According to rev-vdW-DF2, Fe substituting for Mo (next to 6 Te) in Mo2SeTe3 [P3m1] (under -2.25% of biaxial strain in the (0001) plane, 1 in 8) (remark: doubtful) has a net magnetic moment of the simulation cell (spin only) of 2.004 μ_B.
According to PBE, the (110) facet of zinc-blende MgO (21.2 Å thick film) has an ionization energy of 5.5 eV. Measurements on MgO (Fm-3m) find an ionisation energy of 6.7 eV (MIES).
According to PBEsol, a neutral silicon vacancy (V_Si) in Ge3Si3N8 [P-6, no. 174] (28-atom host supercell) (remark: doubtful: the moment doesn't fit the electron count, so bands are partly filled on this k-mesh) has a net magnetic moment of the simulation cell (spin only) of 3.428 μ_B and a maximum spin magnetic moment on a single atom of 0.631 μ_B.
At the PET-OMat-S (machine-learned potential) level, CoIr2Si6 [Immm, no. 71] shows a bulk modulus K of 162 GPa.
According to PBE, the (010) surface of HgZn3S4 [Cm] (5.9 Å film) has a mean nearest-neighbour distance of 2.326 angstrom, an extent of the slab's atomic coordinates along the surface normal of 4.431 angstrom and a minimum interatomic distance of 2.269 angstrom.
According to PBE0, La3Sc2GaTe9 [P31m, no. 157] (remark: doubtful: it includes the strain energy of another functional's geometry) has an E_mix (ref. LaScTe3 and LaGaTe3, both P3m1) of -0.017 meV per atom.
According to rev-vdW-DF2, MoO2Br2 [Cc, no. 9] (remark: doubtful) has a harmonic average of the effective mass of holes over crystal directions of 1.404 m₀.
At the LDA (VWN) level, NiSi2 [Fm-3m] shows a density of states within about 0.2 eV of the Fermi energy of 0.295 states/eV per atom and a Fermi-surface average of vF of 6.783 10⁵ m/s.
According to rev-vdW-DF2, the (110) surface of TiNbGe2Si2 [F222] (4.2 Å film) (remark: doubtful: it includes the strain energy of another functional's geometry) has a surface energy of 1.4 J/m2.
According to WC, the (110) surface of RuIr [P4/mmm] (7.7 Å film) has a density of states within about 0.2 eV of the Fermi energy of 1.288 states/eV per atom.
At the PET-MAD-S 1.6 (machine-learned potential) level, the (11-20) surface of Mo2C [P-3m1] (6.1 Å film) shows a surface energy of 3.0 J/m2.
According to PBE, zinc-blende SnC has a calculated electronic band gap of 0.6 eV.
At the PBEsol level, the (110) facet of GaTaO4 [I4_1/amd, no. 141] (4.5 Å thick film) shows a calculated direct band gap of 2.597 eV.
At the PBEsol level, the (11-20) surface of BaHfN2 [R3m] (5.5 Å film) shows a surface energy of 1.0 J/m2.
At the LDA level, PbSnO2 [P4mm] shows an electron band mass of 0.23 m₀.
According to PBE+D3(BJ), a 2D slab of skippenite (Bi2Se2Te) [R-3m, no. 166] (2 ML) has a cleavage energy of 0.4 J/m2.
At the PBEsol level, aluminum on the indium site (Al_In) in InGa2N3 [Cmc2_1, no. 36] (1 in every 4 substituted) shows a cell length a of 3.255 angstrom, a b of 16.99 angstrom, a cell length c of 5.305 angstrom, a mean dopant–neighbour distance over the 4 closest atoms of 1.933 angstrom and a ΔV/V (per-atom volumes) of -3.055 %.
At the HSE06@PBE level, the (101) surface of rutile GeO2 [P42/mnm] (7.3 Å film) shows a calculated electronic band gap of 4.1 eV. Measurements on bulk GeO2 (rutile, P42/mnm) find a band gap of 4.68 eV (10 K, optical absorption).
At the r2SCAN level, the (0001) facet of Pb3Sn [P6_3/mmc, no. 194] (11.3 Å thick film) shows an electron work function of 4.0 eV.
At the r2SCAN level, YScAlN3 [P1] shows a calculated widest band gap in the vicinity of the Fermi level of 0.808 eV and a calculated ε(lowest unoccupied) − ε(highest occupied) of 0.808 eV.
At the optB88-vdW level, the (100) facet of GeSc2Se2Te2 [Imm2, no. 44] (8.4 Å thick film) shows an ionization energy of 4.5 eV.
At the MACE-MPA-0+D3(BJ) (machine-learned potential) level, Al3GaO6 [Cm, no. 8] shows a formation energy from the elements of -2.9 eV atom⁻¹.
At the WC level, nitrogen on the oxygen site (N_O) (6-fold site) in SrCu2O3 [Pmmn, no. 59] (16.7% N doping) shows a density of states within about 0.4 eV of the Fermi energy of 0.371 states/eV per atom.
According to PBE, a neutral Ti-on-Si antisite (site 4 of 4) in TiSiC2 [P3m1] (48-atom cell, from the pure elements) (remark: doubtful: it includes the strain energy of another functional's geometry) has an E_f of 0.0 eV.